In the lab, Be2C (Fm-3m) shows a formation enthalpy of -117 kJ/mol (at 298 K, by solution calorimetry).
Task: estimate the DFT (PBE) result for Be2C (Fm-3m).
Answer: energy of formation -0.22 eV/atom

Task: estimate the r²SCAN0 result for YCd4O(BO3)3 (Cm) (on the r2SCAN structure).
Answer: calculated least direct gap 5.00 eV

Experiment gives SbSeI (Pnma) a volume of 31.15 Å³/atom (diffraction).
Q: What does DFT (PBE) give for antimony selenide iodide (SbSeI) (No. 62)?
A: The volume is 36.1 Å³/atom.

Experiment gives RhSn2 (I4/mcm) a volume of 19.37 Å³/atom (diffraction).
Task: estimate the revPBE result for RhSn₂ (No. 140).
Answer: volume 20.6 Å³/atom

Task: estimate the PBE0 result for scheelite-type PbWO4 (I41/a).
Answer: isotropic shear modulus 25.0 GPa, isotropic Young's modulus 67.2 GPa, isotropic Poisson's ratio 0.342, elastic constant C11 108 GPa, elastic constant C12 65.0 GPa and elastic constant C13 50.9 GPa

Experimentally, AlN (P63mc) has a volume of 10.43 Å³/atom (diffraction).
Task: estimate the BLYP result for aluminium nitride (AlN).
Answer: volume 10.8 Å³/atom

Task: estimate the vdW-DF-cx result for barium orthovanadate (Ba₃V₂O₈) (No. 166).
Answer: energy of formation -3.03 eV/atom

When HgF2 (Fm-3m) is measured, the formation enthalpy is -422.6 kJ/mol, or -1.46 eV/atom (cubic, 298 K).
Task: estimate the r²SCAN, corrected for spin-orbit coupling result for HgF2 (Fm-3m).
Answer: energy of formation -1.59 eV/atom

Q: What does DFT (PBE) give for α-gallium orthoarsenate?
A: The bulk modulus is 34 GPa.

Experimentally, MgWO4 (P2/c) has a band gap of 4.06 eV (wolframite, direct, optical absorption).
Task: estimate the G0W0@HSE06 result for monoclinic magnesium tungsten oxide (at the r2SCAN geometry).
Answer: calculated least direct gap 5.78 eV

Experiment gives CaF2 (Fm-3m) a = 5.46 Å (fluorite, 298 K).
Task: estimate the AM05 result for calcium difluoride (CaF₂) (No. 225).
Answer: lattice constant a 5.448 Å

When Mg2Si (Fm-3m) is measured, a = 6.338 Å (300 K).
Q: What does AM05 give for cubic dimagnesium silicide?
A: The lattice constant a is 6.329 Å.

Task: estimate the AM05 result for Heusler Rh₂CuSn.
Answer: energy of formation -0.36 eV/atom

As measured, CsBi3Se5 (Pnma) has a = 22.74, b = 4.171, c = 12.472 Å (293 K, diffraction, on the paper's own axes).
Task: estimate the r²SCAN+D3 result for CsBi₃Se₅ (No. 62).
Answer: lattice constant a 22.625 Å, lattice constant b 4.151 Å and lattice constant c 12.422 Å

In experiments on CeRhAs (Pnma), the volume is 19.92 Å³/atom (diffraction).
Q: What does revPBE give for CeRhAs (No. 62)?
A: The volume is 20.6 Å³/atom.

When ZnSiP2 (I-42d) is measured, a = 5.407, c = 10.451 Å (tetragonal).
Q: What does OFR2 give for chalcopyrite zinc silicon diphosphide?
A: The lattice constant a is 5.357 Å and the lattice constant c is 10.446 Å.